Computed values

Formula	Space group	System	observed	Functional	Result
FePt3Ni2	Pmmm	+1.5% biaxial strain in the (001) plane	-	PET-OMat-S (machine-learned potential)	V/N 13.8 Å³/atom
rock-salt CsF	Fm-3m	-	-	GW (G0W0 from PBE)	computed direct gap E_g,dir 8.615 eV
quartz-type gallium(III) phosphate	-	-2.4% isotropic strain within the (0001) plane	unstrained GaPO4 (P3121): band gap = 7.1 eV	DFT-LDA	computed energy band gap 4.30 eV
In₃GaTe₂S₂	P3m1, No. 156	+1.5% biaxial strain in (0001), no Poisson relaxation	-	r2SCAN meta-GGA	average electron effective mass 0.14 m0